DFT results

At the GGA-PBEsol level, B$_2$PN (P$\bar{4}$m2, no. 115) shows a volume of 8.6 Å³ per atom.

According to MACE-MPA-0+D3(BJ) (machine-learned potential), W$_2$Mo$_2$S$_7$Se (Pm, no. 6) ((001) biaxial strain, ε = -0.5%) has a volume of 17.9 Å³ per atom.

At the GGA-PBEsol level, Y$_2$MgSe$_4$ (yttrium magnesium selenide) (P3m1, no. 156) (P = 1.5 GPa) shows a volume of 31.0 Å³ per atom.

According to PBE+U, NaLiCrF$_5$ (sodium lithium chromium fluoride) (P$\bar{1}$, no. 2) has a volume of 12.7 Å³ per atom.

At the r2SCAN meta-GGA level, the Li-Pd-Ga compound LiPdGa$_2$ (Fm$\bar{3}$m, no. 225) shows a volume of 14.3 Å³ per atom. Experiment gives it a volume of 13.87 Å³/atom (diffraction).

At the GGA-PBE level, the Ti-Ta-Ru compound TiTaRu$_2$ (P4/mmm, no. 123) (-1% strain applied along the [001] axis) shows a volume of 15.3 Å³ per atom.

According to GFN1-xTB (tight binding), B5P3As2 (R3m) (+1% biaxial strain in the (0001) plane) has a volume of 12.6 Å³ per atom.

At the GGA-PBE level, HfMo$_2$Si$_2$ (hafnium molybdenum silicide) (I4/mmm, no. 139) shows a volume of 16.4 Å³ per atom.

According to AM05, HfWN$_2$ (hafnium tungsten nitride) (P$\bar{3}$m1, no. 164) has a volume of 10.6 Å³ per atom.

At the r2SCAN meta-GGA level, TiZr2O6 (Immm) shows a volume of 10.4 Å³ per atom.

At the GGA-PBEsol level, the Ag-Cu-Sn compound Ag$_5$CuSn$_2$ (Pmm2, no. 25) (+0.75% strain applied along the [100] axis) shows a volume of 17.5 Å³ per atom.

According to MACE-MPA-0 (machine-learned potential), Ta$_2$Nb$_2$CN$_3$ (I4/mmm, no. 139) (P = 10 GPa) has a volume of 10.7 Å³ per atom.

According to r2SCAN meta-GGA, TaVC$_2$ (tantalum vanadium carbide) (P3m1, no. 156) (remark: doubtful) has a volume of 12.5 Å³ per atom.

According to GGA-PBE, zincblende carborundum ((001) biaxial strain, ε = -1%) has a volume of 10.4 Å³ per atom. Experiment gives unstrained SiC (F-43m) a volume of 10.35 Å³/atom (diffraction).

According to r2SCAN+rVV10, LaZnSbS (P4/nmm) (-4.5% biaxial strain in the (100) plane) has a volume of 24.2 Å³ per atom.

At the GGA-PBEsol level, HfZr5N6 (P-6m2) (+1.2% biaxial strain in the (10-10) plane) shows a volume of 11.9 Å³ per atom.